DFT-r2SCAN predicts that K3Tl3SnO8 (space group R-3m) has a total magnetic moment per atom of 0.00 μB per atom. r²SCAN+rVV10 gives Sc5HfN4 (space group C2/m) a calculated density of 5.49 g/cm^3, a ΔE vs. competing phases of 54 meV per atom, a crystal binding energy relative to isolated atoms of 6.46 eV atom⁻¹ and a D(E_F) of 0.33 per eV per atom. DFT-r2SCAN gives the (110) surface of monoclinic La2Mo3O12 (space group C2/c, No. 15) a surface energy γ of 0.47 J m⁻². DFT-r2SCAN gives the (11-20) surface of rhombohedral Cu6Ge (space group R-3m, No. 166) a surface energy γ of 1.32 J m⁻². DFT-r2SCAN gives a neutral missing Ba atom in brownmillerite Ba2In2O5 (remark: unsure) a net moment change per monovacancy (ΔM_vac) of 0.00 μB. r²SCAN, against HSE06's band edges gives a Ti atom occupying a Sn lattice site in orthorhombic ZnSn2O5 (space group Cmcm, No. 63) an E_C − E_D of 2.72 eV and a depth of the deepest CTL from the closest band edge of 0.02 eV. DFT-r2SCAN predicts that tetragonal MgIn2O4 (space group P4122, No. 91) has a total (electronic + ionic) dielectric constant of 10.1. DFT-HSE06 predicts that tetragonal BeCdSi2As4 (space group I-42m, No. 121) has a total magnetic moment per atom of 0.00 μB per atom. a hydrogen-like model (on r²SCAN's band mass) gives a Sn atom occupying an In lattice site in spinel CdIn2O4 (remark: a hydrogen-like estimate) a donor ionisation energy E_C − E_D calculated with DD-RSH-CAM of 0.03 eV and a deepest defect level from the nearest band edge (DD-RSH-CAM) of 0.03 eV. DFT-r2SCAN predicts that V2RuPt (space group Cmmm) has a modulus of rigidity of 122 GPa and an E of 314 GPa. DFT-r2SCAN predicts that PrZnAl (space group C2/m) has a calculated density of 5.76 g/cm^3, a ΔE vs. competing phases of -5 meV per atom and a D(E_F) of 0.49 per eV per atom. DFT-HSE06 gives tetragonal CaNd2Te4 (space group I-42d, No. 122) (remark: 4f levels left out) a calculated lowest direct bandgap of 1.73 eV and a calculated E_g (with SOC) of 1.43 eV. DFT-r2SCAN predicts that monoclinic Sr3Ni2Ga3 (space group C2/m, No. 12) has a calculated density of 5.03 g/cm^3, a ΔE vs. competing phases of 47 meV per atom, a crystal binding energy relative to isolated atoms of 3.29 eV atom⁻¹ and a D(E_F) of 0.47 per eV per atom. DFT-r2SCAN predicts that the (001) surface of tetragonal YPdSb (space group P4/nmm, No. 129) has a surface energy γ of 0.68 J m⁻². G0W0 from r²SCAN (with r²SCAN's spin-orbit coupling added) gives tetragonal ZnBeTe2 (space group P-4m2, No. 115) a calculated minimum direct band gap (G0W0+SOC) of 2.98 eV and a calculated E_g,dir − E_g (G0W0+SOC) of 0.26 eV. DFT-r2SCAN predicts that monoclinic FePd2Pt2 (space group C2/m, No. 12) has a V/N of 14.7 Å³ per atom. DFT-r2SCAN predicts that orthorhombic Pd3Se2 (space group Cmcm, No. 63) has a calculated density of 9.20 g/cm^3, a ΔE vs. competing phases of 76 meV per atom, a crystal binding energy relative to isolated atoms of 3.72 eV atom⁻¹ and a D(E_F) of 0.54 per eV per atom. As measured, Sb2Se2S (alloy, Pnma) has a band gap of 1.25 eV (nanostructure, optical absorption). DFT-HSE06 gives Sb2Se2S (space group R-3m) a calculated lowest direct bandgap of 0.16 eV and a calculated E_g (with SOC) of 0.00 eV. r²SCAN+rVV10 gives the (20-1) surface of monoclinic Pt5B2 (space group C2/c, No. 15) a surface energy γ of 1.84 J m⁻². the study of doping limits (r²SCAN+rVV10, against HSE06's band edges) gives monoclinic Te2O5 (space group P21, No. 4) an n-type doping limit below the CBM of 0.07 eV. DFT-r2SCAN predicts that chalcopyrite CaGeN2 has a total magnetic moment per atom of 0.00 μB per atom. DFT-r2SCAN predicts that orthorhombic NaCuSe2 (space group Pnnm, No. 58) has a formation enthalpy of -0.60 eV atom⁻¹. RPBE predicts that the (20-21) surface of hexagonal PtSn has a surface energy γ of 0.83 J m⁻². DFT-r2SCAN gives hexagonal ErFe3Co2 (space group P6/mmm, No. 191) (remark: 4f levels left out) a calculated E_gap of 0.00 eV.